Experimentally, unstrained GaP (F-43m) has a volume of 20.24 Å³/atom (diffraction). Calculations on gallium phosphide (+2% uniaxial strain parallel to [110]) with GFN1-xTB (tight binding) yield an atomic volume of 22.7 Å3/atom.
Calculations on Sr2TiSnO6 [I4/m] (+0.8% uniaxial strain along [100]) with DFT (PBEsol) yield a calculated energy band gap of 3.07 eV.
With rev-vdW-DF2, we obtain for Ti2CrS2Se4 [P3m1] a calculated energy band gap of 0.00 eV.
With DFT (PBEsol), we obtain for the Ru-Fe-Al compound RuFeAl₂ [P4/mmm] (at 4 GPa) a density of states within about 0.2 eV of the Fermi energy of 0.922 states/eV per atom, an average vF of 3.549 10⁵ m/s and an electron spin polarization in an energy window around EF of -44.90 %.
With DFT (PBE), we obtain for Cu₄AlSi (copper aluminum silicide) [P6̄m2] a heat of formation of -0.03 eV/atom.
Calculations on TiNbV₂N₄ (titanium niobium vanadium nitride) [P3m1] with DFT (PBEsol) yield a density of states within about 0.2 eV of the Fermi energy of 0.458 states/eV per atom.
With MACE-MPA-0 (machine-learned potential), we obtain for Ga₅ScN₆ (gallium scandium nitride) [R3] an elastic stiffness coefficient c44 of 73.07 GPa, a Poisson's ratio (Hill) of 0.263, a vL (polycrystal) of 6.897 km/s, an isotropic aggregate VS of 3.913 km/s and a θD from elastic constants of 565.6 K.
With DFT (r2SCAN), we obtain for a two-dimensional (2D) nanosheet of mercuric chloride (at the lattice parameters of CdCl₂) a calculated direct gap Eg,dir of 3.129 eV.
With DFT (PBEsol), we obtain for C14 Laves phase TiFe2 [P63/mmc] a total magnetic moment per atom of 0.36 μB/atom.
Calculations on Li₂VNbO₆ (lithium vanadium niobium oxide) [R3̄] (at the lattice parameters of Li₂TaNbO₆) with DFT (r2SCAN) yield an elastic stiffness coefficient c33 of 251.8 GPa, an elastic stiffness coefficient c44 of 104.3 GPa, a Poisson's ratio (Hill) of 0.166, a vL (polycrystal) of 7.664 km/s, an isotropic aggregate VS of 4.849 km/s and a θD from elastic constants of 723.4 K.
With PBE+D3(BJ), we obtain for NbMo₂ReS₈ (niobium molybdenum rhenium sulfide) [Imm2] (+1.5% biaxial strain parallel to (010)) an a-axis length of 3.208 Å, a cell parameter along the b axis of 24.06 Å, a cell parameter along the c axis of 5.558 Å, a crystallographic density Dx of 5.631 g/cm³, a mean distance to the closest neighbouring atom of 2.409 Å and a shortest bond length from S to its first coordination sphere of 2.394 Å.
Calculations on PbSrHf2O6 [P4mm] with SevenNet-0 (machine-learned potential) yield a lowest q = 0 optical phonon frequency ν_opt (minus sign if imaginary) of -69.88 cm⁻¹.
With PET-OMat-S (machine-learned potential), we obtain for Zn2HgTe3 [I-4m2] a bulk elastic modulus of 39 GPa.
Calculations on InAlBi2 [P-4m2] (+0.8% biaxial strain in the (001) plane) with DFT (LDA) yield an atomic volume of 34.3 Å3/atom.
With r2SCANh, we obtain for MnSe₂O₆ [P2₁/c] (-1.5% uniaxial strain parallel to [001]) a total magnetic moment per atom of 0.33 μB/atom.
Calculations on CsBe₂BO₃F₂ [R32] with SevenNet-l3i5 (machine-learned potential) yield a heat of formation of -2.87 eV/atom.
With DFT (PBEsol), we obtain for Zn₇S₄Se₃ [R3m] (R3m ordering, 14% unlike pairs) an atomic volume of 20.5 Å3/atom.
Calculations on WTiSe₂Te₂ [P6̄m2] ((0001) biaxial strain, ε∥ = +1.5%, ε⊥ = 0) with rev-vdW-DF2 yield a calculated energy band gap of 0.00 eV.
With DFT (LDA), we obtain for Ba3Ti2PbO9 [Cmmm] (remark: doubtful: it includes the strain energy of another functional's geometry) a heat of formation of -2.97 eV/atom.
With DFT (PBE), we obtain for MgCdSn2O6 [R3] (-1% biaxial strain in the (0001) plane) an orientationally averaged effective hole mass (harmonic average) of 2.120 m_0.
Calculations on a two-dimensional (2D) nanosheet of CaH₄MgO₄ with optB88-vdW yield an ionization energy of 4.98 eV.
Calculations on CuAu-ordered GaAlAs₂ (-1% biaxial strain parallel to (001)) with DFT (PBE) yield an atomic volume of 23.4 Å3/atom.
With DFT (PBE), we obtain for lanthanum iodide [P6₃/m] an atomic volume of 41.4 Å3/atom.
With MACE-MPA-0 (machine-learned potential), we obtain for Sr₂HfSnO₆ (strontium hafnium tin oxide) [P4/mmm] a heat of formation of -2.94 eV/atom.